GGA-PBEsol gives Si<sub>5</sub>Sn in P3m1 a length of lattice vector a of 3.966 Å, a length of lattice vector c of 9.767 Å, a crystallographic density D<sub>x</sub> of 3.233 g/cm^3, a mean nearest-neighbor separation of 2.384 Å and a d<sub>min</sub> (non-H atoms only) of 2.339 Å.

GGA-PBE gives Hf substituting for Zr in Zr2CN in R-3m (25% Hf) a length of lattice vector a of 3.280 Å, a length of lattice vector c of 16.09 Å, an average nearest-neighbor distance at the 6-coordinate dopant site of 2.300 Å and a volume change per atom of -0.982 %.

GGA-PBE predicts that AlCsO<sub>2</sub> in Fd-3m has a length of lattice vector a of 8.207 Å. Experiment gives AlCsO2 (Fd-3m) a = 8.098 Å (diffraction).

r²SCAN predicts that B<sub>2</sub>La in Fmmm has a length of lattice vector a of 5.763 Å, a unit-cell edge length b of 5.754 Å, a length of lattice vector c of 7.004 Å, a crystallographic density D<sub>x</sub> of 4.591 g/cm^3, a mean nearest-neighbor separation of 1.932 Å and an average distance between each B atom and its closest neighbour of 1.530 Å.

r²SCAN predicts that CHf<sub>4</sub>N<sub>3</sub> in R-3m has a length of lattice vector a of 3.213 Å and a length of lattice vector c of 31.48 Å.

rVV10 predicts that Ta substituting for W (site 2 of 4) in W4Se5Te3 in Pm (1 in 8) has a length of lattice vector a of 5.983 Å, a unit-cell edge length b of 3.468 Å, a length of lattice vector c of 13.61 Å, an average nearest-neighbor distance at the 6-coordinate dopant site of 2.668 Å and a volume change per atom of 0.560 %.

PBE+D3(BJ) predicts that GaLaTe<sub>3</sub> in P3m1 has a length of lattice vector a of 4.404 Å, a length of lattice vector c of 10.26 Å, a crystallographic density D<sub>x</sub> of 5.697 g/cm^3, a mean nearest-neighbor separation of 2.840 Å and a mean nearest-neighbour (NN) distance of gallium for a coordination number of 4 of 2.725 Å. In the lab, GaLaTe3 (hexagonal) shows a density of 6.41 g/cm³ (X-ray density).

GGA-PBE predicts that platinum at a substitutional site (Pt<sub>Os</sub>) in Os in P6<sub>3</sub>/mmc (substituted fraction x = 1/36) has a length of lattice vector a of 2.755 Å, a length of lattice vector c of 4.352 Å, an average nearest-neighbor distance at the 12-coordinate dopant site of 2.751 Å and a volume change per atom of 0.208 %.